Simulation summary

| Formula | Symmetry | Case | Theory | Remark | Result | measured |
|---|---|---|---|---|---|---|
| NiCu2Au | Pmmm | - | r²SCAN | - | gold electric field gradient (Vzz) 13.5 ×10²¹ V/m²; ηQ(Au) 0.04; magnitude of CQ(Au) 179 MHz; highest NQR transition frequency for Au 89.5 MHz | - |
| Gd3UO4Br4 | Amm2 | - | r2SCAN+rVV10 | - | energy per unit area required to peel a layer from the bulk 20.2 meV/Å^2; per-atom exfoliation energy 52 meV/atom; work function difference ΔΦ between the two faces of the monolayer 0.05 eV | - |
| MgMo2O5 | Cmcm | - | r²SCAN | - | Weiss temperature -6.0 K; energy width of the spin-wave spectrum 142 meV; minimum spin-wave velocity 2.7 km s⁻¹ | - |
| Ni5RhPt6 | Immm | - | r2SCAN + spin-orbit coupling | - | Rh orbital moment for magnetization along the b axis 0.061 μ_B; orbital moment of Rh for a-axis magnetisation 0.037 μ_B | - |
| rhombohedral silver bismuth selenide | - | bismuth vacancy defect | HSE | - | (3−/+) transition level above the valence band 0.14 eV; (3−/+) transition level below the conduction band 0.59 eV | - |
| Co10SnB3 | Fm-3m | - | r²SCAN | - | universal anisotropy index (5G_V/GR + KV/KR − 6) 0.33 | - |
| α-quartz silica | P3_221 | substitutional aluminum impurity at the silicon site neighboring a substitutional carbon impurity at the oxygen site | r²SCAN | Al_Si–C_O(0) is lower with its parts further apart | (0/+) donor level above the valence band 2.71 eV | - |
| Hf4AuGa3 | Pmm2 | recoil-free γ-ray resonance absorption by gold-197 | r²SCAN | - | Mössbauer quadrupole splitting of gold -1.37 mm/s; gold electric field gradient (Vzz) -12.9 ×10²¹ V/m²; ηQ(Au) 0.03 | - |
| Ag2TcF6 | P4_2/mnm | - | r2SCAN + spin-orbit coupling | - | orbital moment μL of Tc for spins parallel to the c axis -0.051 μ_B; orbital moment of Tc for a-axis magnetisation -0.055 μ_B | - |
| TlNdMo2O8 | P4/nnc | temperature: 300 K | r²SCAN | - | anharmonic linewidth/frequency (heat-capacity-weighted, %) 3.5 | - |
| Al(OH)2Cl·2H2O | C2/c | holes | HSE06 + spin-orbit coupling | The holes are so heavy that they may hop rather than move in bands, which the calculation assumes | thermoelectric power at 300 K and a carrier density of 1e+18 cm⁻³ 817 uV/K; thermoelectric power at 300 K and a carrier density of 1e+19 cm⁻³ 618 uV/K; thermoelectric power at 300 K and a carrier density of 1e+20 cm⁻³ 420 uV/K; thermoelectric power at 300 K and a carrier density of 1e+21 cm⁻³ 223 uV/K | - |
| Pd2AgAu | R3m | - | r²SCAN | - | gold electric field gradient (Vzz) 4.95 ×10²¹ V/m²; ηQ(Au) 0.00; magnitude of CQ(Au) 65.5 MHz; highest NQR transition frequency for Au 32.7 MHz | - |
| YAuAl | P-6m2 | - | r²SCAN | - | gold electric field gradient (Vzz) 43.8 ×10²¹ V/m²; ηQ(Au) 0.00; magnitude of CQ(Au) 579 MHz; highest NQR transition frequency for Au 289 MHz | - |
| Ti5CrIr4 | P4/mmm | - | r2SCAN + spin-orbit coupling | - | orbital moment μL of Cr for spins parallel to the c axis 0.004 μ_B; orbital moment of Cr for a-axis magnetisation 0.007 μ_B | - |
| NpPt5Si | P4/mmm | - | r²SCAN | - | silicon electric field gradient (Vzz) 0.72 ×10²¹ V/m² | - |
| Cu2SnO3 | Imm2 | hole carriers | HSE06 + spin-orbit coupling | - | thermoelectric power at 600 K and a carrier density of 1e+18 cm⁻³ -18 uV/K; thermoelectric power at 600 K and a carrier density of 1e+19 cm⁻³ -16 uV/K; thermoelectric power at 600 K and a carrier density of 1e+20 cm⁻³ 4 uV/K; thermoelectric power at 600 K and a carrier density of 1e+21 cm⁻³ 82 uV/K | - |
| PdAuTe4 | C2/m | - | r2SCAN+rVV10 | - | gold electric field gradient (Vzz) -13.4 ×10²¹ V/m²; ηQ(Au) 0.15 | - |
| CaBiF6 | C2/m | - | r2SCAN+rVV10 | - | formation enthalpy -2.9 eV per atom | - |
| B2 TiCo | Pm-3m | - | rVV10 | - | average volume per atom 13 Å³/atom | - |
| La2Pt4Al3Si | P-4m2 | - | r²SCAN | - | spectral extent of optical hyperbolicity 0.00 eV | - |
| Fe(SeO4)F | C2/c | - | r2SCAN+U | - | r.m.s. amplitude of vibration of oxygen parallel to the a axis at 298 K 0.116 angstrom; rms displacement of O along the b axis at 298 K 0.103 angstrom; 298 K rms displacement ⟨u_c²⟩^(1/2) of oxygen atoms 0.120 angstrom; r.m.s. amplitude of vibration of fluorine parallel to the a axis at 298 K 0.126 angstrom; rms displacement of F along the b axis at 298 K 0.120 angstrom; 298 K rms displacement ⟨u_c²⟩^(1/2) of fluorine atoms 0.075 angstrom | - |
| TbOs2Si2 | I4/mmm | recoil-free γ-ray resonance absorption by osmium-189 | r²SCAN | - | Os quadrupole coupling constant 12.78 mm/s; osmium electric field gradient (Vzz) 17.9 ×10²¹ V/m²; ηQ(Os) 0.00 | - |
| B-Nb2O5 | C2/c | Ti on Nb's site, in the growth that favours it most | r2SCAN with HSE06 band edges | - | formation energy at the VBM for charge state +3 -1.33 eV; formation energy at the VBM for charge state +2 -0.41 eV; formation energy at the VBM for charge state 0 2.10 eV; formation energy at the VBM for charge state -1 2.96 eV | - |
| TiGeO3 | I4/m | - | r2SCAN+U + spin-orbit coupling | - | intrinsic σ/τ at 900 K 2e-05 ×10¹⁸ per Ω m s | - |
| Sn2TaS2 | P63/mmc | - | r2SCAN+rVV10 | - | T_lum (film thickness 10 nm) 27 % | - |
| trigonal SrMg2Bi2 (0001)/cubic GaSb (110) junction | - | - | r2SCAN+rVV10 with HSE06 band edges | this method missed its lab check | valence band offset (SrMg2Bi2 relative to GaSb) 0.20 eV | - |
| tetragonal TaAs (001) on top of orthorhombic NiSi (001) | - | - | r2SCAN+rVV10 | the work of separation and contact potential missed their lab checks | interfacial work of separation 2.14 J/m²; contact potential -0.30 eV | - |
| rhombohedral Pt2Te3 (0001) on top of cubic Si (111) | - | - | r2SCAN+rVV10 | this method failed a lab check: work of separation | interfacial work of separation 1.15 J/m² | - |
| La5Sn3S | P6_3/mcm | - | r²SCAN | - | spin-wave stiffness constant D 585 meV Å²; micromagnetic exchange stiffness 0.71 pJ/m | - |
| SrIrIn2 | Cmcm | - | r²SCAN | - | iridium electric field gradient (Vzz) 13.8 ×10²¹ V/m²; ηQ(Ir) 0.38 | - |
| ordered Cd0.75Zn0.25O | P-43m | - | GW (G₀W₀@HSE06) | - | calculated band gap 1.9 eV | Cd0.75Zn0.25O (alloy, Fm-3m): optical gap = 2.8 eV |
| cubic KCl (100)/tetragonal CaO2 (001) junction | - | - | r2SCAN+rVV10 with HSE06 band edges | this method missed its lab check | conduction band offset (KCl relative to CaO2) 0.69 eV | - |